Computed values

Task: estimate the DFT (PBE) result for a neutral In vacancy in InSb (P3m1) (36-atom cell).
Answer: avg. 1NN radial relaxation around the defect (+ outward, − inward) -0.352 Å and greatest distance moved by any host atom 0.436 Å

Q: What does PET-MAD-S 1.6 (machine-learned potential) give for magnesium diboride (Cmmm)?
A: The average volume per atom is 9.4 Å^3/atom.
When MgB2 (P6/mmm) is measured, the volume is 9.68 Å³/atom (diffraction).

Task: estimate the DFT (PBEsol) result for the (010) surface plane of gallium aluminum arsenide (GaAlAs2) (Cm) (4.0 Å thick film).
Answer: average distance from each atom to its closest neighbor 2.408 Å, slab thickness between the outermost nuclei 2.498 Å and shortest interatomic contact 2.405 Å

Task: estimate the r2SCAN+rVV10 result for AlBNSb (P3m1).
Answer: density of states within about 0.2 eV of the Fermi energy 0.076 states/eV per atom

Task: estimate the WC result for the (110) surface plane of PtAgCu2 intermetallic (Pmm2) (8.8 Å thick film) (remark: doubtful: it includes the strain energy of another functional's geometry).
Answer: γ_surf 1.62 J/m^2

Q: What does DFT (PBE) give for the (11-20) surface plane of Pt2NiCuAl5 intermetallic (P3m1) (4.0 Å thick film) (remark: doubtful: it includes the strain energy of another functional's geometry)?
A: The γ_surf is 1.37 J/m^2.

Task: estimate the PBE+D3(BJ) result for vanadium diselenide (P-3m1) (remark: not the ground state).
Answer: total magnetic moment per atom 0.13 μB/atom

Q: What does PET-MAD-S 1.6 (machine-learned potential) give for the (001) surface plane of palladium selenide (Pd4Se) (P-42_1c) (5.6 Å thick film)?
A: The γ_surf is 1.20 J/m^2.